First-principles data

Crystal  Space group  Case  Theory  Remark  Result  measured
AgCu5  P4/mmm  at a pressure of 20 GPa  hybrid DFT (HSE06)  -  lowest Γ-point phonon frequency excluding acoustic modes (imaginary reported as negative) 92.69 cm⁻¹  -
CaCdZn2S4  Amm2  -  r2SCAN+D3(BJ)-ATM  -  mean atomic volume 23.2 Å3/atom  -
Ba4O3F2  C2/m  -  DFT (r2SCAN)  -  mean atomic volume 23.4 Å3/atom  -
SnSi3  Pmmn  -0.75% biaxial strain parallel to (010)  GFN1-xTB (tight binding)  without LO-TO splitting  highest Γ-point phonon frequency 495 cm⁻¹  -
Sc2InN3  I4/mmm  at a pressure of 10 GPa  revPBE0  -  computed minimum vertical band gap 2.352 eV  -
Mg2Sc2MoWO8  C2/m  -  HISS  not the ground state  computed band gap Eg 2.89 eV  -
Hf3C2N  I4/mmm  -  DFT (r2SCAN)  without LO-TO splitting  highest Γ-point phonon frequency 635 cm⁻¹  -
NaBrF2  P6_3/mmc  at a pressure of 16 GPa  PET-OMAD-S (machine-learned potential)  without LO-TO splitting  highest Γ-point phonon frequency 613 cm⁻¹  -
LaGaAl  P63/mmc  -  optPBE-vdW  -  elastic stiffness constant C33 91.75 GPa; elastic stiffness constant C44 51.58 GPa; Voigt-Reuss-Hill Poisson ratio ν_VRH 0.194; polycrystalline longitudinal sound velocity 4.974 km s⁻¹; isotropic aggregate VS 3.066 km s⁻¹; Debye temperature from elastic wave velocities 344.8 K  -
SiGe3O8  P-4  +1.2% biaxial strain parallel to (001)  hybrid DFT (HSE06)  -  lowest Γ-point phonon frequency excluding acoustic modes (imaginary reported as negative) 36.33 cm⁻¹  -
Hg4SSeTe2  I-42m  +2.4% uniaxial strain along [110]  DFT (r2SCAN)  -  average transverse strain -0.877 %  -
MgNiP  I4/mmm  -  hybrid DFT (HSE06)  -  density of states N(E) averaged over approximately EF ± 0.2 eV 0.176 states/eV per atom  -
hexagonal close-packed elemental rubidium  -  -  BEEF-vdW  -  density of states N(E) averaged over approximately EF ± 0.2 eV 0.901 states/eV per atom; avg. Fermi velocity vF 7.162 10⁵ m/s; energy relative to bcc 2.40 meV per atom  -
CrAu5  Cmmm  -2.25% biaxial strain parallel to (001)  hybrid DFT (HSE06)  -  total magnetic moment per atom 0.00 μB per atom  -
Be3HgS3Se  P3m1  -  BLYP+U  -  Debye temperature from elastic wave velocities 369.3 K  -
AlAsSiS  P3m1  -  RPA@r2SCAN  -  formation energy from the elements -0.65 eV atom⁻¹  -
Ba4SbAs  Cmcm  -  SevenNet-l3i5 (machine-learned potential)  -  formation energy from the elements -0.88 eV atom⁻¹  -
Ag2InGaTe4  I-4  at 8 GPa  r2SCAN+SOC  -  mean atomic volume 28.4 Å3/atom  -
In2PbBr6  R3  -  PET-MAD-S 1.6 (machine-learned potential)  -  K0 11 GPa  -
CdCo2P2  I4/mmm  -  WC  -  density of states N(E) averaged over approximately EF ± 0.2 eV 0.623 states/eV per atom  -
CsTlO2  R-3m  -  DFT (LDA)  without LO-TO splitting  highest Γ-point phonon frequency 415 cm⁻¹  -
NbVAu2  P4/mmm  +1.5% biaxial strain parallel to (110)  DFT-PBEsol  -  density of states N(E) averaged over approximately EF ± 0.2 eV 1.108 states/eV per atom; avg. Fermi velocity vF 3.505 10⁵ m/s; E_strained − E_unstrained 7.223 meV per atom; mean biaxial stress (tension positive) 4.678 GPa  -
Mg2AgGaTe4  I-42m  -  TM  -  me* 0.16 m_0  -
α-stannous sulfide  -  uniaxial strain ε = +1% along [001]  DFT-PBEsol  doubtful: it relaxed to a cell whose proportions differ from the given one's by over 8%  E_strained − E_unstrained 0.178 meV per atom; longitudinal stress in uniaxial tension (+) or compression (−) 0.241 GPa  -
GdAu2Si2  I4/mmm  -  DFT-PBEsol  -  density of states N(E) averaged over approximately EF ± 0.2 eV 0.325 states/eV per atom; near-EF spin polarization -23.91 %; maximum local spin moment 6.747 μB  -
Pd2CuSn  I4/mmm  -1.5% biaxial strain in the (010) plane  hybrid DFT (HSE06)  -  computed band gap Eg 0.00 eV  -
Fr2CaZnI6  P-3m1  -  HLE16  -  hole effective mass (harmonic mean over directions) 1.726 m_0  -
zinc aluminum selenide (ZnAl2Se4)  I-42m  -1% biaxial strain parallel to (110)  hybrid DFT (HSE06)  -  computed band gap Eg 3.02 eV  ZnAl2Se4 (I-4): band gap = 3.52 eV (at 13 K, by optical spectroscopy, on a single crystal)
Nb2SnS6  P-3m1  -  PBEsol+SOC  -  computed band gap Eg 0.00 eV  -
Sn6Si3Ge  R3m  -  N12  -  lowest Γ-point phonon frequency excluding acoustic modes (imaginary reported as negative) 31.42 cm⁻¹  -
Rb4I3BrF4  Amm2  uniaxial strain ε = +1.5% along [001]  DFT (r2SCAN)  -  maximum distance from F to its first-shell neighbors 2.938 Å; average transverse strain -0.399 %  -
Cs3TaS4  I-43m  at the lattice parameters of Tl3TaS4  DFT-PBEsol  -  lowest Γ-point phonon frequency excluding acoustic modes (imaginary reported as negative) 42.28 cm⁻¹; mean high-frequency relative permittivity 4.785; n∞ (orientational average) 2.188; birefringence n∥ − n⊥ relative to the optic axis 0.000  -